[SevenNet-l3i5 (machine-learned potential)] B1 RbCl: volume per atom = 37.4 Å^3/atom; vs experimental value: volume 35.63 Å³/atom (diffraction)
[PBE+rVV10L] PbSi5N8 (space group F-43m): volume per atom = 9.5 Å^3/atom
[DFT-PBEsol] hcp Cd (space group P63/mmc, hexagonal): volume per atom = 21.1 Å^3/atom; vs experimental value: volume 21.59 Å³/atom (diffraction)
[DFT (LDA)] Zr2Al3C4 (space group P63/mmc, hexagonal): volume per atom = 11.5 Å^3/atom